Benchmark for C12H14FeN4O6 (P-1)

Volume. Calculations give 9.2 Å³/atom with r2SCAN+rVV10. In the lab it is 9.95 Å³/atom (298 K, diffraction).